BLYP gives a neutral missing Mo atom (site 2 of 3) in W4Mo3CrC8 (Amm2) (32 atoms per supercell) a near-Fermi-level density of states (DOS, window half-width ≈ 0.4 eV) of 0.295 states/eV per atom.
r²SCAN gives purple plague (AuAl2) (Fm-3m) a lattice parameter a of 6.010 Å, a ρ of 7.676 g/cm³, a ⟨d_NN⟩ of 2.603 Å and a shortest interatomic distance of 2.603 Å. Experiment gives it a = 5.999 Å (XRD) and a density of 7.71 g/cm³ (fcc, X-ray density from lattice constant).
optB88-vdW gives the Ga4AlP3As2 (11-20) surface (R3m) (film thickness 3.9 Å) a calculated energy gap of 1.87 eV.
r²SCAN+SOC predicts that Zr substituting for Ca (next to 12 Au and 2 Ca) in Ca2Au3Bi (P6/mmm) (1 in 12) (remark: doubtful) has an energy of substitution of 0.73 eV.
MACE-MPA-0 (machine-learned potential) predicts that As substituting for Ge in CaGeO3 perovskite (Pnma) (1 in every 8 substituted) has an energy of substitution of 1.87 eV.
PBEsol predicts that Y4PtZn2Al (R-3m) has a lowest zone-centre optic mode frequency (negative when imaginary) of 61.96 cm⁻¹.
HSE06 gives LuWO4 (P2/c) a calculated energy gap of 0.00 eV.
PBEsol+DMFT gives the RhPtNiGa (110) surface (F-43m) (film thickness 4.2 Å) a highest long-lived on-site d-electron moment in the paramagnetic (PM) phase of 0.630 μB, a largest instantaneous d-electron local moment of 1.204 μB and a m*/m_band of 2.059.
PBEsol predicts that Zn substituting for Co (4-fold site) in Fe2P-type Co2P (1 in every 18 substituted) has a near-Fermi-level density of states (DOS, window half-width ≈ 0.4 eV) of 0.885 states/eV per atom, a spin polarization near the Fermi level of -34.30 %, a M_tot per cell of 5.867 μB and a maximum local spin moment of 1.047 μB.
PBEsol predicts that a neutral In vacancy (site 2 of 4) in In6N2P3As (Cm) (36-atom cell) (remark: doubtful: the moment doesn't fit the electron count, so bands are partly filled on this k-mesh) has a M_tot per cell of 0.664 μB and a maximum local spin moment of 0.033 μB.
r²SCAN gives a neutral Cu-on-Al antisite in RhCuAl2 (Fm-3m) (32 atoms per supercell) an average nearest-neighbor outward relaxation at the defect site of 0.011 Å and a maximum host-atom displacement of 0.038 Å.
MGGAC predicts that a sheet of In2TeSe (Cm) (1 layer) has a calculated energy gap of 2.32 eV.